First-principles data

1. F19 H20 Mg5 O21 Sc1 Zn14 [No. 1]: r2SCAN density ρ 4.17 g/cm3, formation energy with respect to competing phases 21 meV atom⁻¹, atomisation energy per atom 4.01 eV atom⁻¹
2. Ge5 O12 Pb1 [No. 162]: r2SCAN+rVV10 average volume per atom 9.9 Å³ per atom
3. Bi1 Ga1 Se3 [No. 40]: r2SCAN+rVV10 density ρ 5.90 g/cm3, formation energy with respect to competing phases 35 meV atom⁻¹, atomisation energy per atom 3.25 eV atom⁻¹
4. Cs1 Hf1 Na2 O4 Rb1 [No. 46]: r2SCAN+rVV10 average volume per atom 19.1 Å³ per atom
5. Mg1 S1 [No. 194]: r2SCAN average volume per atom 17.6 Å³ per atom; vs experiment: Mg1 S1 (Fm-3m): volume = 17.61 Å³/atom (diffraction)
6. Ag3 Ge2 Li1 O6 [No. 193]: r2SCAN density ρ 6.88 g/cm3, formation energy with respect to competing phases -59 meV atom⁻¹, atomisation energy per atom 4.25 eV atom⁻¹
7. Sc12Co6Sn [Im-3]: r2SCAN density ρ 4.64 g/cm3, formation energy with respect to competing phases 37 meV atom⁻¹, atomisation energy per atom 4.47 eV atom⁻¹, density of states at the Fermi energy 0.41 per eV per atom
8. Ge8 Mo7 Si8 Tc1 [No. 107]: r2SCAN shear modulus of elasticity 161 GPa, Young's modulus E 378 GPa
9. Ba1 C2 Si4 Th1 W4 [No. 123]: r2SCAN formation energy per atom -0.30 eV atom⁻¹
10. Ca1 O6 Sn2 Sr1 [No. 26]: r2SCAN+rVV10 formation energy per atom -2.56 eV atom⁻¹
11. Re1 W3 Zr2 [No. 194]: r2SCAN formation energy per atom -0.21 eV atom⁻¹
12. Al3 Ge2 K4 Li1 Na2 O12 [No. 1]: r2SCAN formation energy per atom -2.35 eV atom⁻¹